formula; symmetry; case; experimental value; theory; remark; result
GaAlY6N2; Fm-3m; [110]–[001] shear strain: +4.5%; -; TM; -; "electronic DOS in a window of about ±0.2 eV centered on the Fermi energy 0.397 states/eV per atom; strain-induced change in total energy 8.887 meV per atom; τ_shear 2.989 GPa"
AlTlSb2; I-42d; -; -; HSE06; -; calculated bandgap 0.35 eV
HfPd2P2; P-3m1; -; -; PBEsol; -; incompressibility 167 GPa
Be2LiNaP2; P-3m1; -; -; PBEsol; -; "lowest optical-branch frequency at the BZ center (negative for an imaginary mode) 115.6 cm⁻¹; average electronic part of the relative permittivity 8.783; direction-averaged n(0) 2.964"
CdRbCs2F6; C2/m; -; -; LDA; -; calculated bandgap 0.00 eV
Zn2Pt2Rh2NbTa; C222; -; -; AM05; -; V/N 14.6 Å^3/atom
SnSiGe2; Fmm2; under biaxial strain of +4.5% in the (010) plane; -; r²SCAN+SOC; -; electronic DOS in a window of about ±0.2 eV centered on the Fermi energy 0.076 states/eV per atom
LiScSSe; R3m; -; -; SevenNet-l3i5 (machine-learned potential); -; V/N 21.5 Å^3/atom
Pt7Sc; Fm-3m; -; -; HSE12+SOC; -; electronic DOS in a window of about ±0.2 eV centered on the Fermi energy 0.612 states/eV per atom
Co2Si; Fm-3m; -; -; r²SCAN-L; doubtful; "spin polarization P close to the Fermi level -16.91 %; largest single-site spin moment (m_max) 0.160 μB"
Al3Pt2; P-3m1; -; formation enthalpy = -475 kJ/mol (quoted from the de Boer and Pretorius compilations); PET-MAD-S 1.6 (machine-learned potential); -; formation energy per atom -1.07 eV per atom
SnPb3STe3; R3m; uniaxial [0001] strain of +2%; -; r2SCAN; -; V/N 32.4 Å^3/atom
SnSrSO6; P312; -; -; vdW-DF2; without LO-TO splitting; highest Γ-point phonon frequency 678 cm⁻¹
YPd; Cmcm; +2.4% uniaxial strain along [010]; -; HSE03; -; V/N 22.7 Å^3/atom
FeRbSe2; C2/c; under biaxial strain of +1.6% in the (010) plane; unstrained FeRbSe2 (C2/c): ordered moment = 2.66 μB (for Fe, moment perpendicular to chain); mTASK; -; largest single-site spin moment (m_max) 3.797 μB
CaSr2BaO4; Cmmm; under biaxial strain of -0.8% in the (001) plane; -; B3LYP; -; calculated minimum direct band gap 4.706 eV